DFT results

Crystal, Space group, Case, Theory, Result, observed
AgNO₃, R3c, -, r²SCAN+D4, atomic volume 12 A^3/atom, AgNO3 (Pbca): volume 12.97 Å³/atom (diffraction)
Pd7Be, R3, -, r²SCAN, ρ 10.92 g cm⁻³; E_coh 4.15 eV atom⁻¹; Fermi-level density of states 1.208 per eV per atom, -
SbTeBr, Pnma, -, r²SCAN+rVV10, lowest optical phonon frequency at Γ 21 cm⁻¹; highest Γ-point phonon frequency including LO–TO splitting 180 cm⁻¹; average polar-mode frequency ⟨ω⟩ 49 cm⁻¹, -
Pb2MgTeO6, R-3, -, G₀W₀@r²SCAN (with r²SCAN's spin-orbit coupling added), "calculated Eg,dir − Eg (G0W0+SOC) 0.02 eV", -
AgBiSeS, Cmc2₁, -, r²SCAN+D4, atomic volume 26 A^3/atom, -
LiF (lithium fluoride), Cmc2₁, -, r²SCAN, high-frequency relative permittivity 1.82; lowest optical phonon frequency at Γ 94 cm⁻¹; highest Γ-point phonon frequency including LO–TO splitting 708 cm⁻¹, LiF (Fm-3m): electronic permittivity 1.92
ThCoSi (thorium cobalt silicide), P6₃/mmc, -, r²SCAN, formation energy from the elements -0.6 eV atom⁻¹, -
In3GaN4, I-42m, temperature: 300, r²SCAN, "lattice thermal conductivity along the most conductive direction at 300 K (BTE, r2SCAN) 63.17 W m⁻¹ K⁻¹; lattice contribution to the thermal conductivity at 300 K (directional average, single isotope per element, r2SCAN + BTE) 62.63 W m⁻¹ K⁻¹; τ_4ph⁻¹/τ_tot⁻¹ for heat-carrying modes (r2SCAN-BTE, T = 300 K) 5 %; phonon mean free path at which the normalized cumulative κL reaches 0.5 (BTE with r2SCAN, T = 300 K) 252.5 nm", -